Crystal	Symmetry	System	Functional	Volume [Å³ per atom]	measured
Ni3 Pd8 Pt1	P1	uniaxially strained by +1.6% along [100]	DFT-r2SCAN	14.3	-
Hg2 S7 Zn5	I-4m2	ε_biax = -2% in the (001) plane	PET-MAD-S 1.6+D3(BJ) (machine-learned potential)	20.6	-
W2TiMoS8	P3m1	-0.8% biaxial strain in the (0001) plane	rev-vdW-DF2	18.0	-
Ir1 Mn1 Ni1 Ti1	P42/mmc	-	PET-OMat-S (machine-learned potential)	13.4	-
MgSc2Ge2	P4/mbm	-	optPBE-vdW	19.6	-
C1 Se2 Ti6	C2/m	-	DFT-r2SCAN	14.9	-
SnNi3	I4/mmm	-	r2SCAN+rVV10	12.4	SnNi3 (Fm-3m): volume = 13.37 Å³/atom (diffraction)
La3 Mg1 N1	Pmmm	-	DFT-HSE06	28.4	-
Ag3 Ta5	C2/m	-	DFT-r2SCAN	17.8	-
As1 Au1 Sr1	P-6m2	-	DFT-r2SCAN	24.9	-
Au1 Cd1 K1 S2	P2/c	-	DFT-r2SCAN	26.2	-
Au1 Ge4 P2	C2/m	-	DFT-r2SCAN	19.9	-
Al5 P4 Se1	R-3m	-	PET-MAD-S 1.6 (machine-learned potential)	16.8	-
Ba2Mg6In	P-3m1	-	r2SCAN+D4+SOC	30.2	-
Se2 Te1 Ti1	Pm	uniaxially strained by +2.4% along [100]	r2SCAN+D3(BJ)	23.5	-
In3GeN	Pm-3m	at 12 GPa	PET-OMAD-S (machine-learned potential)	17.8	-